DFT results

| Formula | Symmetry | experimental value | Functional | Result |
|---|---|---|---|---|
| rhombohedral Cl$_3$GdI$_3$K$_3$ | R3 | - | HSE06 | computed smallest direct band-gap energy E$_g$,dir 4.70 eV |
| monoclinic ordered In$_{0.5}$GaAl$_{0.5}$O$_3$ | Cm | - | HSE06 | computed smallest direct band-gap energy E$_g$,dir 4.11 eV; computed E$_g$ (with SOC) 4.01 eV |
| monoclinic BrCl$_2$Cr | C2/m | - | HSE06 | computed smallest direct band-gap energy E$_g$,dir 3.49 eV |
| monoclinic Nb$_2$O$_8$TiZn | P2 | - | HSE06 | computed smallest direct band-gap energy E$_g$,dir 4.27 eV; ρ 5.37 g/cm^3; formation energy ΔE$_{cp}$ relative to the most competing phases 29 meV per atom |
| monoclinic Ag$_2$SSnTe$_2$ | Cc | - | HSE06 | computed smallest direct band-gap energy E$_g$,dir 0.33 eV; computed E$_g$ (with SOC) 0.22 eV |
| rhombohedral yttrium indium oxide | R-3 | YInO3 (P63cm): band gap = 3.8 eV (powder, diffuse reflectance edge) | HSE06 | computed smallest direct band-gap energy E$_g$,dir 4.91 eV; computed E$_g$ (with SOC) 4.61 eV |
| tetragonal Bi$_5$ClSr$_8$ | I-4 | - | r²SCAN+rVV10 | computed smallest direct band-gap energy E$_g$,dir 0.82 eV |
| tetragonal ordered Mg$_{0.4}$Cd$_{0.6}$Te$_{0.2}$S$_{0.8}$ | I-4m2 | - | r²SCAN | computed smallest direct band-gap energy E$_g$,dir 1.47 eV |
| cubic Lu$_2$O$_7$Ru$_2$ | Fd-3m | - | r²SCAN | computed smallest direct band-gap energy E$_g$,dir 0.33 eV |
| monoclinic Al$_2$SeTe$_2$ | Cc | - | HSE06 | computed smallest direct band-gap energy E$_g$,dir 2.92 eV |
| gamma-Fe$_2$O$_6$W | - | - | HSE06 | computed smallest direct band-gap energy E$_g$,dir 2.97 eV |
| monoclinic cadmium thiogermanate | Cc | band gap = 2.49 eV (single crystal, direct, photocurrent quantum yield spectra), band gap = 2.52 eV, density = 4.67 g/cm³ (monoclinic, calculated from X-ray cell) | HSE06 | computed smallest direct band-gap energy E$_g$,dir 2.45 eV; computed E$_g$ (with SOC) 2.44 eV; ρ 4.47 g/cm^3; formation energy ΔE$_{cp}$ relative to the most competing phases 13 meV per atom |
| PbTi2SnO6 | Amm2 | - | HSE06 | computed smallest direct band-gap energy E$_g$,dir 2.48 eV; computed E$_g$ (with SOC) 2.47 eV |
| tetragonal Al$_2$SSi | I-42d | - | HSE06 | computed smallest direct band-gap energy E$_g$,dir 2.14 eV; ρ 2.19 g/cm^3; formation energy ΔE$_{cp}$ relative to the most competing phases 72 meV per atom |
| trigonal Bi$_4$SrTe$_7$ | P-3m1 | - | HSE06 | computed smallest direct band-gap energy E$_g$,dir 0.80 eV; computed E$_g$ (with SOC) 0.00 eV |
| monoclinic AgLaS$_3$Sr | C2/m | - | HSE06 | computed smallest direct band-gap energy E$_g$,dir 1.92 eV; computed E$_g$ (with SOC) 1.90 eV |